PBE predicts that the sodium indium sulfide NaInS2 in Fd-3m, no. 227 has a magnetic moment of 0.00 μB/atom.

r2SCAN+rVV10 predicts that the palladium fluoride PdF4 in Fdd2, no. 43 has a magnetic moment of 0.00 μB/atom.

r2SCAN+rVV10 gives the rubidium silver vanadium sulfide RbAg2VS4 in Ama2, no. 40 a magnetic moment of 0.00 μB/atom.

r2SCAN predicts that kesterite Cu2ZnGeS4 in I-4 has a magnetic moment of 0.00 μB/atom.

PBE gives Li6Al3As in P-3m1 a magnetic moment of 0.00 μB/atom.

r2SCAN predicts that the chromium cobalt boride Cr3CoB2 in Fmm2, no. 42 has a magnetic moment of 0.00 μB/atom.

r2SCAN+D4 gives SiBr2 in P-1, no. 2 a magnetic moment of 0.00 μB/atom.

r2SCAN predicts that Zr2Mo3Al intermetallic in P6_3/mmc, no. 194 has a magnetic moment of 0.00 μB/atom.

r2SCAN gives Fe2P in P-62m a magnetic moment of 1.04 μB/atom. As measured, it has a saturation moment per atom of 0.98 μB (single crystal, 4.2 K, magnetization along the principal axes).

PBE gives Cs2TlMoF6 in Fm-3m a magnetic moment of 0.30 μB/atom.

r2SCAN predicts that tetragonal CaTiO3 in I4/mcm, no. 140 has a magnetic moment of 0.00 μB/atom.

r2SCAN+rVV10 gives NaOH·3H2O in P6_3, no. 173 a magnetic moment of 0.00 μB/atom.